Simulation summary

According to GGA-PBEsol, B2 RuGa (at p = 6 GPa) has a density of states within about 0.2 eV of the Fermi energy of 0.855 states/eV per atom, an average vF of 4.957 10⁵ m/s, an orientationally averaged unscreened plasma frequency of 7.676 eV and a direction-averaged ρλ of 5.631 10⁻¹⁶ Ω m².
According to r²SCAN, rock-salt YAs [Fm-3m] (under biaxial strain of -3% in the (001) plane) has a density of states within about 0.2 eV of the Fermi energy of 0.086 states/eV per atom, an orientationally averaged unscreened plasma frequency of 2.076 eV, a Drude plasma energy ħω_p along the c axis of 1.957 eV, a direction-averaged ρλ of 78.81 10⁻¹⁶ Ω m², a ρλ figure of merit for basal-plane transport of 74.89 10⁻¹⁶ Ω m² and a ρ × λ parallel to the c axis of 88.03 10⁻¹⁶ Ω m².
According to GGA-PBE, rock-salt ScSe [Fm-3m] (+1.5% axial strain in the [110] direction) has a density of states within about 0.2 eV of the Fermi energy of 0.643 states/eV per atom, an average vF of 6.196 10⁵ m/s, an orientationally averaged unscreened plasma frequency of 5.775 eV, a direction-averaged ρλ of 9.781 10⁻¹⁶ Ω m², an energy relative to the unstrained structure of 1.044 meV/atom and a uniaxial normal stress (compression negative) of 1.105 GPa.
According to r²SCAN, WAlC2 [P3m1] has a density of states within about 0.2 eV of the Fermi energy of 0.419 states/eV per atom, an average vF of 3.201 10⁵ m/s, an orientationally averaged unscreened plasma frequency of 3.382 eV, an ωp (basal plane) of 3.283 eV, a Drude plasma energy ħω_p along the c axis of 3.574 eV and a direction-averaged ρλ of 15.84 10⁻¹⁶ Ω m².
At the r²SCAN level, tetragonal HfF2 [I4/mmm] shows a density of states within about 0.2 eV of the Fermi energy of 0.515 states/eV per atom and an average vF of 3.803 10⁵ m/s.
At the GGA-PBE level, AlCu3 [Pmmm] shows a density of states within about 0.2 eV of the Fermi energy of 0.283 states/eV per atom and an average vF of 10.14 10⁵ m/s.
At the GGA-PBEsol level, Ta [Im-3m] (+0.75% biaxial strain in the (001) plane) shows a density of states within about 0.2 eV of the Fermi energy of 1.317 states/eV per atom, an average vF of 6.064 10⁵ m/s, an orientationally averaged unscreened plasma frequency of 9.022 eV, an ωp (basal plane) of 8.956 eV, a Drude plasma energy ħω_p along the c axis of 9.153 eV and a direction-averaged ρλ of 4.160 10⁻¹⁶ Ω m². Experimentally, unstrained Ta (Im-3m) has a plasma energy of 7.2 eV (295 K, Drude fit) and a plasma energy of 6.2 eV.
At the r²SCAN level, L12 MgAg3 (under biaxial strain of -1.6% in the (001) plane) shows a density of states within about 0.2 eV of the Fermi energy of 0.263 states/eV per atom, an average vF of 12.93 10⁵ m/s, an orientationally averaged unscreened plasma frequency of 8.986 eV, an ωp (basal plane) of 8.919 eV, a Drude plasma energy ħω_p along the c axis of 9.120 eV and a direction-averaged ρλ of 8.536 10⁻¹⁶ Ω m².